Simulation summary

SrCuMn2F8 (Cmmm) was studied in PBEsol, where its magnetic moment per atom equals 0.75 μB/atom. Ce2IrGe (P21/m) was studied in PBEsol, where its magnetic moment per atom equals 0.12 μB/atom. Within PBEsol, Cr$_2$Pt$_2$AgAu$_3$ (Fmmm, orthorhombic) is found to have a magnetic moment per atom of 1.01 μB/atom. Rb$_4$MoS$_4$ (P$\bar{4}$3m, cubic) was studied in LDA, where its magnetic moment per atom equals 0.22 μB/atom. Within LAK, Ir2CoNiAl4 (P4mm) is found to have a magnetic moment per atom of 0.14 μB/atom. Within HSE06, GdNbO4 (C2/c) is found to have a magnetic moment per atom of 1.17 μB/atom. Ti$_2$ZrMoS$_8$ (P2/m, monoclinic) was studied in TM, where its magnetic moment per atom equals 0.11 μB/atom. Within PBEsol, CaMnAlIn$_2$ (P4/mmm, tetragonal) (same cell size and shape as BaMnAlIn$_2$) (remark: doubtful) is found to have a magnetic moment per atom of 0.00 μB/atom. Eu$_2$Pt$_6$Si (C2/m, monoclinic) was studied in PBEsol, where its magnetic moment per atom equals 1.47 μB/atom. Mn2N (Pbcn) (spins alternating (100) planes) was studied in PBEsol, where its magnetic moment per atom equals 0.00 μB/atom. Within HSE06, MoFeGa (Imm2, orthorhombic) (parallel spin alignment) (remark: doubtful: it relaxed to a cell whose proportions differ from the given one's by over 8%) is found to have a magnetic moment per atom of 0.87 μB/atom. Within PBEsol, LaMn$_2$Ge$_2$N (Cmmm, orthorhombic) is found to have a magnetic moment per atom of 0.00 μB/atom. Co$_5$PtCu (I4mm, tetragonal) (sheared by +0.75% between the [110] and [001] axes) was studied in HSE12 (remark: doubtful: the cells may be in different spin or electronic states, so their differences needn't come from the stated change), where its magnetic moment per atom equals 1.44 μB/atom. Within TASK, HfFe$_4$Al$_8$ (I4/mmm, tetragonal) is found to have a magnetic moment per atom of 0.56 μB/atom. RuFe$_2$AlC (P4/mmm, tetragonal) (uud state) was studied in N12, where its magnetic moment per atom equals 0.05 μB/atom. Within rev-vdW-DF2, rhenium(VI) fluoride (ReF$_6$) (R$\bar{3}$, rhombohedral) is found to have a magnetic moment per atom of 0.14 μB/atom. Within PBEsol, MgCo$_2$Pb (P4/mmm, tetragonal) (same cell size and shape as MgCo$_2$Sn) is found to have a magnetic moment per atom of 0.00 μB/atom. In the lab, unstrained Ni0.5Pt0.5 (alloy, Fm-3m) shows a saturation moment per atom of 0.22 μB (average moment per atom). Within r2SCAN+SOC, CuAu-type NiPt (+2.4% (100) biaxial strain, out-of-plane dimension fixed) is found to have a magnetic moment per atom of 0.62 μB/atom. Within r²SCAN, U$_2$Fe$_3$Al (P6$_3$/mmc, hexagonal) (remark: doubtful) is found to have a magnetic moment per atom of 0.33 μB/atom. Mn$_2$Co$_3$PtNi$_2$ (Pmm2, orthorhombic) was studied in OFR2, where its magnetic moment per atom equals 1.70 μB/atom. MnFe$_5$CoGe (P2/m, monoclinic) (P2/m ordering, 29% unlike pairs) was studied in PBEsol, where its magnetic moment per atom equals 1.70 μB/atom. monoclinic double perovskite Sr$_2$CrSbO$_6$ (C2/m, monoclinic) (120° spin-spiral state) was studied in AM05+U, where its magnetic moment per atom equals 0.00 μB/atom. VAg8 (I4/mmm) (spins ferromagnetic) was studied in BEEF-vdW, where its magnetic moment per atom equals 0.42 μB/atom. Within WC, V$_6$NiSi (Pm$\bar{3}$, cubic) (remark: doubtful: the smearing may have much effect on the result) is found to have a magnetic moment per atom of 0.00 μB/atom. Zr$_2$FeIr$_2$CoAl$_2$ (P$\bar{4}$m2, tetragonal) ([001] axis strained uniaxially by +0.5%) was studied in PBEsol, where its magnetic moment per atom equals 0.09 μB/atom. Within MGGAC, CaCoNiGe$_2$ (I$\bar{4}$m2, tetragonal) (-1% (001) biaxial strain) is found to have a magnetic moment per atom of 0.20 μB/atom. Within r²SCAN, Co5Al (Amm2) (spins ferromagnetic) is found to have a magnetic moment per atom of 1.33 μB/atom. Hf2TiIrO8 (C2/m) was studied in LDA, where its magnetic moment per atom equals 0.06 μB/atom. Sr$_2$CoPd$_3$Ga$_4$ (P$\bar{4}$m2, tetragonal) was studied in r²SCAN, where its magnetic moment per atom equals 0.15 μB/atom. FeCo2Pt4Ni (P2/m) (-1% biaxial strain in the (100) plane) was studied in N12, where its magnetic moment per atom equals 1.04 μB/atom. copper trifluoride (CuF$_3$) (C2/m, monoclinic) (sheared by +1.5% between the [010] and [001] axes) was studied in HSE06+D3(BJ), where its magnetic moment per atom equals 0.50 μB/atom. MnPd2PtNi4 (P4/mmm) was studied in PBEsol, where its magnetic moment per atom equals 0.85 μB/atom.